Simulation summary

Calculations on Ba2V2Se2OF2 (I4/mmm) (+0.75% uniaxial strain along [100]) with r2SCAN+D3(BJ) (remark: not the ground state) yield a volume of 19.1 Å³/atom.
In the lab, GaSe (P63/mmc) shows a volume of 24.24 Å³/atom (diffraction). With r2SCAN+D3(BJ), we obtain for beta-GaSe (P6₃/mmc, no. 194) a volume of 24.5 Å³/atom.